crystal; symmetry; case; measured; method; remark; computed energy gap [eV]
Ge2HfZrO6; R3m; -; -; AM05; -; 3.6
CaHgMg2O4; R3m; -; -; HSE06+D3(BJ); -; 2.4
ordered Cd0.5Hg0.5S; P3m1; -1% uniaxial strain along [11-20]; -; HSE03; -; 0.9
ordered Cd0.6Hg0.4Se; I-4m2; -; -; LDA; -; 0.0
Hf2O8TiV; P2/m; +4.5% shear strain between [001] and [010]; -; GGA-PBE; doubtful: the gap is so narrow that the bands may be crossed or inverted; 0.0
O5WZr; Pm; +1% biaxial strain in the (001) plane; -; PBE0@PBE; -; 3.0
Ge2Pt; P6/mmm; -; Ge2Pt (Pnnm): band gap 0 eV (metallic, no gap); r²SCAN; -; 0.0
AlIn3P4; P-43m; +1% uniaxial strain along [110]; AlIn3P4 (alloy, P63mc): band gap 2.05 eV (nanostructure, 300 K, cathodoluminescence); GW (G0W0@PBEsol); -; 1.7
ordered Li3Cd0.5Zn0.5; R-3m; -1.2% biaxial strain in the (0001) plane; -; TPSS; -; 0.0
SnPtS4; P2/m; -; -; HSE06@PBE; -; 1.3
LiNbO3-type O3SnZn; -; on the lattice of MnSnO3; unstrained O3SnZn (R3c): band gap 3.4 eV; GGA-PBEsol; -; 1.0
ordered Ge0.4Si0.6; C2/m; -1.2% biaxial strain in the (001) plane; -; GFN1-xTB (tight binding); -; 0.1
BaAl2HfO6; P4/mmm; on the lattice of SrAl2HfO6; -; MS2; -; 2.3
GePt2SiTi2; R3m; +2% biaxial strain in the (11-20) plane; -; optB88-vdW; -; 0.8
BaAl2ZrO6; P21/m; at 6 GPa; -; HSE06@PBE; -; 4.1
AlO3Y; R32; +2% biaxial strain in the (0001) plane, other dimensions held; -; HSE06@PBE; -; 5.6